Simulation summary

AgGaSeTe (space group I212121) by r²SCAN -> volume 27.7 Å³/atom
CaZnGe (space group P6₃mc), at 0.5 GPa by LDA -> volume 19.3 Å³/atom
Nb₅Cu (space group Cmmm) by MACE-MPA-0 (machine-learned potential) -> volume 17.2 Å³/atom
Na₃HgF₆ (space group R3), at 8 GPa by GGA-PBEsol -> volume 12.5 Å³/atom
CuCd₂ (space group Fm3̄m) by r²SCAN+SOC -> volume 19.9 Å³/atom
Al₃As₂Sb (space group P3m1) by PET-MAD-S 1.6 (machine-learned potential) -> volume 25.1 Å³/atom
Fe₇Pd (space group R3̄m) by HSE -> volume 12.8 Å³/atom
ReRh₂ (space group Cmcm), +1% biaxial strain in the (010) plane by r²SCAN+SOC -> volume 14.1 Å³/atom
B₃As₂Sb (space group I4̄m2), -2% biaxial strain in the (001) plane by OFR2 -> volume 14.7 Å³/atom
Zr3Ge3Ta2C2 (space group Fmmm) by PET-MAD-S 1.6 (machine-learned potential) -> volume 16.6 Å³/atom
Li₂Tl₂STe₃ (space group C2), -1% biaxial strain in the (001) plane by HSE -> volume 30.8 Å³/atom
CrIr3 (space group Pm-3m) by HSEsol -> volume 13.5 Å³/atom
NbIrCo (space group P6₃/mmc) by PET-OMAD-S (machine-learned potential) -> volume 13.6 Å³/atom
HfZrSi₂As₂ (space group P4mm) by optPBE-vdW -> volume 18.3 Å³/atom
Mo₂Ru₄AgAl (space group R3̄m) by PET-OMat-S (machine-learned potential) -> volume 14.7 Å³/atom
alpha-tin, +2% biaxial strain in the (111) plane by GFN1-xTB (tight binding) -> volume 35.1 Å³/atom; vs observed: unstrained Sn (Fd-3m): volume = 34.19 Å³/atom (diffraction)